Calculated properties

According to PBEsol, ordered Al$_{0.8}$Ga$_{0.2}$Sb (space group I-4) (remark: doubtful) has a mean electron mass of 0.16 electron masses.

At the r2SCAN level, Ti2IrCo (space group R-3m) shows an energy of formation of -0.74 eV per atom.

At the PBEsol level, Cu$_4$Fr$_3$Rb (space group Pmmm) shows a volume of 35.9 Å³ per atom.

According to MACE-MPA-0 (machine-learned potential), S$_2$Se$_4$Ti$_2$V (space group P3m1) (remark: doubtful: it includes the strain energy of another functional's geometry) has an energy of formation of -0.92 eV per atom.

At the TASK level, Ba2Si3O8 (space group P21) shows a mean electron mass of 0.51 electron masses.

At the DD-r2SCANH level, MnNa$_2$O$_4$Rb (space group I-4) (using the RbNa$_2$ReO$_4$ cell parameters) shows a net moment of 0.25 μB per atom.

According to MS-B86bl, Co$_5$Ni$_2$PdPt$_2$ (space group P4/mmm) has a density of states within about 0.2 eV of the Fermi level of 0.922 states/eV per atom, a spin polarisation near the Fermi level of -64.03 % and a largest spin moment on one atom of 1.998 μB.

At the r2SCAN level, FeMgPdPt (space group Pmma) (ordered, space group Pmma, 75% unlike pairs) shows a volume of 14.7 Å³ per atom.

At the PET-OMat-S (machine-learned potential) level, Hf3Co2Ga3 (space group P-62m) shows an energy of formation of -0.50 eV per atom.

At the PBEsol level, Br$_3$Cl$_2$GeIRb$_2$ (space group Cm) (ordered, space group Cm, 60% unlike pairs) shows an onset of strong absorption (10 per μm) of 4.756 eV, a reflectance at 589 nm of 11.92 %, a refractive index at 589 nm of 1.980, an extinction coefficient at 589 nm of 0.335, a refractive index at 193 nm of 2.247 and an extinction coefficient at 193 nm of 1.048.

At the r2SCAN level, C$_5$Si$_2$TiV$_2$ (space group P3m1) (biaxial ε$_∥$ = +1%, (0001) plane) shows a volume of 11.5 Å³ per atom.

At the PET-MAD-S 1.6 (machine-learned potential) level, Ag3AlF8 (space group C222) (+2% uniaxial strain along [100]) shows a volume of 15.3 Å³ per atom.

According to OFR2, Al$_4$Ni$_7$Sn (space group P-3m1) has a density of states within about 0.4 eV of the Fermi level of 0.550 states/eV per atom.

According to r2SCAN+D3(BJ), InAlCl6 (space group C2) (+1.5% uniaxial strain along [100]) has an onset of strong absorption (10 per μm) of 4.735 eV, a reflectance at 589 nm of 9.345 %, a refractive index at 589 nm of 1.881, an extinction coefficient at 589 nm of 0.000, a refractive index at 193 nm of 2.089 and an extinction coefficient at 193 nm of 0.260.

At the v2-sregTM level, Ag$_3$Al$_3$Co (space group R3m) shows a net moment of 0.22 μB per atom.

According to MACE-MPA-0+D3(BJ) (machine-learned potential), C$_4$H$_5$NO$_4$Se (space group P-1) (+0.8% [010] uniaxial strain) has a volume of 11.3 Å³ per atom.

According to MACE-MPA-0 (machine-learned potential), Fe$_4$Ge$_2$IrNi (space group P-4m2) (remark: doubtful: it relaxed to a cell whose proportions differ from the given one's by over 8%) has an energy of formation of -0.09 eV per atom.

At the HSE06 level, Cd$_5$S$_2$Te$_4$Zn (space group Cm) (biaxial ε$_∥$ = -1.5%, (001) plane) shows a calculated smallest direct gap of 1.373 eV, an energy relative to the unstrained cell of 4.118 meV/atom and a mean in-plane stress, positive in tension of -1.290 GPa.

At the PBEsol level, Cr4AlGa (space group P4/nmm) shows a calculated band gap of 0.00 eV.

According to r2SCAN, Co$_3$Mo$_3$Nb (space group P-6m2) has a lattice constant a of 4.776 Å, a lattice constant c of 4.757 Å, a density of 9.852 g/cm³, a mean distance to the nearest neighbour of 2.463 Å, a shortest distance from Nb to its first shell of neighbours of 2.757 Å and a longest distance from Nb to its first shell of neighbours of 2.994 Å.

According to GFN1-xTB (tight binding), β-N$_4$Si$_3$ (space group P6$_3$/m) has a volume of 11.3 Å³ per atom. As measured, N4Si3 (P63/m) has a volume of 10.39 Å³/atom (150 K, diffraction).

According to r2SCAN, Al$_2$Ga$_2$InP$_5$ (space group C222) has a mean electron mass of 0.37 electron masses.

According to PET-OMat-S+D3(BJ) (machine-learned potential), CClN (space group Pmmn) (external pressure of 1.5 GPa) has a volume of 17.7 Å³ per atom. Experiment gives CClN (Pmmn) at ambient pressure a volume of 21.63 Å³/atom (diffraction).

According to r2SCAN+rVV10, Mo3Se4Te2 (space group Cm) (at 4.5 GPa) has a density of states within about 0.2 eV of the Fermi level of 0.555 states/eV per atom.

According to TASK, MnAlPb (space group P4/nmm) (on the lattice of MnAlGe) has a net moment of 0.78 μB per atom.

According to HSE06, As$_4$HfPd$_4$Zr$_2$ (space group Pm) (remark: doubtful: it includes the strain energy of another functional's geometry) has an energy of formation of -1.05 eV per atom.

According to r2SCAN, TlSe-type In$_{0.5}$Ga$_{0.5}$Te (+3% [100] uniaxial strain) has a volume of 31.4 Å³ per atom.

According to vdW-DF-cx, rutile VO2 (space group P42/mnm) (+2.4% uniaxial strain along [110]) has a density of states within about 0.2 eV of the Fermi level of 0.523 states/eV per atom, a spin polarisation near the Fermi level of 91.19 % and a largest spin moment on one atom of 1.047 μB.

At the N12 level, As$_3$Sr$_2$Zn$_2$ (space group C2/m) (biaxial ε$_∥$ = -3.6%, (001) plane) shows an energy relative to the unstrained cell of 21.86 meV/atom and a mean in-plane stress, positive in tension of -4.153 GPa.

According to HSE12, Cl$_6$Li$_2$Te (space group P-31m) (ordered, space group P-31m, 67% unlike pairs) has a calculated band gap of 3.68 eV.

At the WC level, Ge$_6$PbSi (space group I-4) (biaxial ε$_∥$ = -1.5%, (110) plane) shows a density of states within about 0.2 eV of the Fermi level of 0.025 states/eV per atom.

According to LDA, O$_3$S (space group Ama2) (remark: doubtful) has a hole mass (harmonic mean over directions) of 5.234 m_e.